WSiC2 (R3m) was studied in PBE, where its elastic constant C13 equals 115.5 GPa, its elastic constant C33 equals 437.5 GPa, its elastic constant C44 equals 82.65 GPa, its Poisson's ratio (Hill average) equals 0.277, its longitudinal speed of sound in a polycrystal equals 6.710 km/s and its transverse speed of sound in a polycrystal equals 3.726 km/s. Within HSE06, ordered OsRuGe0.5Sn1.5 (P1) (remark: doubtful: it includes the strain energy of another functional's geometry) is found to have an energy of mixing from Ru4GeSn3 and Os4GeSn3 in the R3 structure of -9.686 meV/atom. Within PBEsol, neutral Ga_In in InGa2As2Sb (Cm) (under -1% of biaxial strain in the (001) plane (on the ordered crystal's own axes), 30-atom cell) is found to have a mean outward shift of the defect site's first shell of neighbours of -0.132 Å and a largest shift of a host atom of 0.138 Å. Within optB88-vdW, the (0001) surface plane of ilmenite-type lithium niobate (R-3) (18.9 Å film) is found to have an electron affinity of 3.14 eV. As measured, LiNbO3 (R3c) has an electron affinity of 1.5 eV. The (11-20) surface plane of Ga2AlSb3 (P3m1) (6.6 Å film) was studied in PBE, where its ionization potential equals 4.69 eV. Within LDA, a nanosheet of ordered BiSbSe0.5Te2.5 (Pm) (1 layer) is found to have a cleavage energy of 0.30 J/m². Within r²SCAN, a (110) slab of CoTi (about 8 Å thick) is found to have a work function of 4.20 eV. Within r²SCAN, the (10-10) surface of wurtzite CdO (P63mc) (15.5 Å film) is found to have a calculated band gap of 0.35 eV. Experiment gives bulk CdO (Fm-3m) a band gap of 0.84 eV (100 K, thermoreflectance). Within WC, ordered Hf0.5Ti0.5N (P4/mmm) (remark: doubtful: it includes the strain energy of another functional's geometry) is found to have an energy of mixing from TiN and HfN in the Fm-3m structure of 37.88 meV/atom. ordered Si0.5Ge0.5O2 (F-43m) was studied in rigid-ion Morse (force field), where its volume equals 18.9 Å³ per atom. Within r²SCAN, Ge_Ga (next to 3 As and 1 Sb) in In2GaSbAs2 (P3m1) (1 in 6) (remark: doubtful) is found to have a substitution energy of 1.21 eV. Within PBEsol, the (111) surface plane of germanium (Ge) (9.9 Å film, hydrogen-capped) is found to have a calculated band gap of 0.45 eV. Within r2SCAN+rVV10, neutral Te_Mo in ordered W0.5Mo0.5Se1.5Te0.5 (P3m1) (24-atom cell, from the pure elements) (remark: doubtful: it includes the strain energy of another functional's geometry) is found to have a defect formation energy of 5.61 eV. ferroelectric lithium tantalate (R3c) was studied in PBE0, where its calculated band gap equals 6.00 eV. In experiments on it, the band gap is 4.7 eV. Neutral Vac_S in indium sulfide (In2S3) (R-3c) (30-atom cell, In-rich) was studied in PBEsol+D3 (remark: doubtful: it includes the strain energy of another functional's geometry), where its defect formation energy equals 0.98 eV. Within PBEsol, Pb4SnSe4Te (R3m) is found to have an energy of formation of -0.49 eV per atom.